Crystal, Symmetry, Case, Theory, Remark, Result, experiment
thortveitite-type Ge2O7Sc2, "C2/m, monoclinic", -0.75% biaxial strain parallel to (100), MACE-MPA-0+D3(BJ) (machine-learned potential), -, lowest Γ-point phonon frequency excluding acoustic modes (imaginary reported as negative) -48.81 cm-1, -
Sr2SeS2, C2/m, -, r2SCAN+D4, without LO-TO splitting, highest-frequency Γ mode without LO–TO splitting 260 cm-1, -
CaCd2S5Zn2, "R3m, rhombohedral", -, GGA-PBEsol, -, CBM effective mass 0.16 m0, -
AlBeGaSeTe3, "P1, triclinic", -, GGA-PBEsol, doubtful, mean clamped-ion dielectric constant 9.123; zero-frequency electronic refractive index (directional average) 3.020, -
ZrTiSi, I4/mmm, -, HSE, without LO-TO splitting, highest-frequency Γ mode without LO–TO splitting 344 cm-1, -
MgO6Sc2Zn2, "R3m, rhombohedral", -, optB88-vdW, -, formation enthalpy -3.00 eV/atom, -
BiLi2Rb4Sb, "Amm2, orthorhombic", -, HSE, -, a 6.570 Å; b-axis length 11.17 Å; cell length c 8.853 Å; density ρ 3.508 g/cm3; mean nearest-neighbour distance 3.228 Å; minimum distance from Sb to its nearest neighbors 2.683 Å, -
ordered Mg0.5Cd0.5S, "P-4m2, tetragonal", -, GGA-PBEsol, -, theoretical E_gap 2.01 eV, -
AlRu2Sc2, "Immm, orthorhombic", +0.8% biaxial strain parallel to (001), r²SCAN, -, a 4.079 Å; b-axis length 5.620 Å; cell length c 7.723 Å; density ρ 5.984 g/cm3; mean nearest-neighbour distance 2.616 Å; minimum distance from Al to its nearest neighbors 2.561 Å, -
Mg4PbSeTe4, "I4/mmm, tetragonal", -, r²SCAN, -, lowest Γ-point phonon frequency excluding acoustic modes (imaginary reported as negative) 33.49 cm-1, -
Au4CuSn, "Cmmm, orthorhombic", -, rev-vdW-DF2, doubtful: it includes the strain energy of another functional's geometry, formation enthalpy 0.05 eV/atom, -
CdHgS7Zn5, "R3m, rhombohedral", -, DFT-LDA, -, theoretical lowest direct band-gap energy E_dir 0.735 eV, -
Br6INa, "R-3, rhombohedral", -, r²SCAN, -, static k value 9.5, -
Hf2TiS6, P-3m1, -, DD-r2SCANH+SOC, -, theoretical lowest direct band-gap energy E_dir 1.239 eV, -
full-Heusler MgPd2Sb, -, -, GGA-PBEsol, -, formation enthalpy -0.61 eV/atom, -
OSb2Se2, "Cmc2_1, orthorhombic", -, SevenNet-l3i5 (machine-learned potential), -, highest phonon frequency at q = 0 for the cell used in the calculation 558.8 cm-1, -
Al2SeSn, "I-42d, tetragonal", "+3% (110) biaxial strain, out-of-plane dimension fixed", GGA-PBEsol, -, theoretical lowest direct band-gap energy E_dir 0.594 eV, -
Mn2FeSi, Pmmm, -, optB86b-vdW, doubtful: it includes the strain energy of another functional's geometry, formation enthalpy -0.30 eV/atom, -
Fe3PbSn2, "Amm2, orthorhombic", -, GGA-PBEsol, -, magnetic moment per atom 0.96 μ_B/atom, -
CaFe2Si2, "I4/mmm, tetragonal", -, HSE, -, D(E) averaged from about 0.2 eV below to about 0.2 eV above E_F 0.398 states/eV per atom; spin polarization P close to the Fermi level -17.39 %; maximum site-projected spin moment 3.030 Bohr magnetons, -
BaV2O6, Pbam, -, AM05, -, average volume per atom 13.0 Å^3/atom, -
VIr3, Pm-3m, at 6 GPa, r²SCAN, -, a 3.788 Å; density ρ 19.17 g/cm3; mean nearest-neighbour distance 2.679 Å; minimum distance from Ir to its nearest neighbors 2.679 Å; longest Ir–neighbour distance in the first coordination sphere 2.679 Å; volumetric strain -1.647 %, VIr3 (Pm-3m) at ambient pressure: a = 3.81 Å (diffraction)
BaO8S2Sr, "R-3, rhombohedral", -, HSE, -, elastic tensor component C13 32.85 GPa; elastic tensor component C33 52.46 GPa; elastic tensor component C44 31.40 GPa; Poisson's ratio (Hill) 0.294; polycrystalline longitudinal sound velocity 4.328 km/s; S-wave velocity of the polycrystalline material 2.336 km/s, -
AgCdScY, "P4mm, tetragonal", -, GGA-PBEsol, doubtful, ρ(300 K) 44.9 uOhm cm, -
B2CuTi2, "Cmmm, orthorhombic", -, r²SCAN, -, ρ(300 K) 17.5 uOhm cm, -
BeGeLi2Se4, "I-4, tetragonal", fixed Li2BeSiSe4 cell, GGA-PBEsol, -, lowest Γ-point phonon frequency excluding acoustic modes (imaginary reported as negative) 69.03 cm-1; mean clamped-ion dielectric constant 6.318; zero-frequency electronic refractive index (directional average) 2.514; n_e − n_o 0.090, -
B2Ca2MgO6, "C2/m, monoclinic", -, DD-r2SCANH, -, theoretical lowest direct band-gap energy E_dir 8.258 eV, -
Au2ZnGeS4, I-42m, -, r²SCAN, -, formation enthalpy -0.29 eV/atom, -
ordered Sr0.25Ca0.75S, "P4/mmm, tetragonal", -, r²SCAN, -, average volume per atom 24.3 Å^3/atom, -
InNi6Sb, "P-6m2, hexagonal", -, HSE, -, theoretical E_gap 0.00 eV, -
AgIF6, Fm-3m, -, SCAN0, -, theoretical lowest direct band-gap energy E_dir 4.945 eV, -
Sb2Si2TaV, "P4mm, tetragonal", -, HSE, -, incompressibility 151 GPa, -